First-principles data

At the r2SCAN level, SrLaAlGeO6 (R3) shows a formation energy from the elements of -3.05 eV per atom.
At the r2SCAN level, LiAl7O2N6 (P-3m1) shows a shear modulus of 105 GPa and an elastic modulus (E) of 263 GPa.
At the r²SCAN+rVV10 level, HgV2O6 (P-1) shows a bulk modulus B of 47 GPa.
According to HSE06+D3, Na2CdSiSe4 (I-4) has a magnetic moment of 0.00 μB per atom.
According to PBEsol, Ni2Ge2P (P21/m) has a magnetic moment of 0.00 μB per atom.
According to PBEsol, Ta7Nb12N20 (P-6m2) has a bulk modulus B of 343 GPa.
At the HSE06 level, Mg9Ni6Ga4O21 (P1) shows a formation energy from the elements of -2.18 eV per atom.
At the r2SCAN level, the (10-1) surface of La23RuO26(O2)11 (Pm) (remark: may be polar) shows a specific surface energy of 0.83 J m⁻².
At the r2SCAN level, TiW7 (P4/mmm) shows a bulk modulus B of 291 GPa.
At the r2SCAN level, AlSiCN (Pmc21) shows a cell volume per atom of 10.4 Å³ per atom.
According to r²SCAN+U, a neutral Ni vacancy in PbNi37O38 (R-3) has a vacancy-induced Δμ_tot of 2 Bohr magnetons.
According to HSE06, TlCeSe2 (R-3m) has a theoretical minimum vertical gap between the valence and conduction bands of 2.23 eV and a theoretical E_g (with SOC) of 2.15 eV.
At the r²SCAN+rVV10 level, CsCu2ZnGe (P4/nmm) shows a formation energy from the elements of -0.03 eV per atom.
At the HSE06 level, gamma-Si3N4 shows a theoretical electronic band gap of 4.76 eV. Experimentally, Si3N4 (Fd-3m) has a band gap of 5.05 eV.
According to HSE06, Ta16W16O87Te (R3m) has a theoretical electronic band gap of 2.34 eV.
According to HSE06, Tl3InO6 (R3) has a cell volume per atom of 13.8 Å³ per atom.
At the HSE06 level, Li8Sr3Ca3CuP3N12 (P21) shows a cell volume per atom of 12.2 Å³ per atom.
At the r²SCAN+rVV10 level, VAs (I41md) shows a cell volume per atom of 15.0 Å³ per atom.
According to r2SCAN, ZnGa5ZrN7 (P21) has a calculated density of 5.97 g/cm3, a formation energy with respect to competing phases of 44 meV per atom and an E_coh of 4.66 eV per atom.
According to r²SCAN+D4, TaNb8C3P5SBr (R3m) has a magnetic moment of 0.00 μB per atom.
According to r²SCAN+rVV10, FeZr4Ru3Te4 (Pm) has a shear modulus of 63 GPa and an elastic modulus (E) of 166 GPa.
According to r²SCAN+rVV10, FeGaSi (Pmmm) has a magnetic moment of 0.00 μB per atom.
At the r2SCAN level, Sc4Ta2B6N3 (P-3m1) shows a formation energy from the elements of -1.34 eV per atom.
At the r2SCAN level, Ti5V4C6 (C2/m) shows a cell volume per atom of 11.0 Å³ per atom.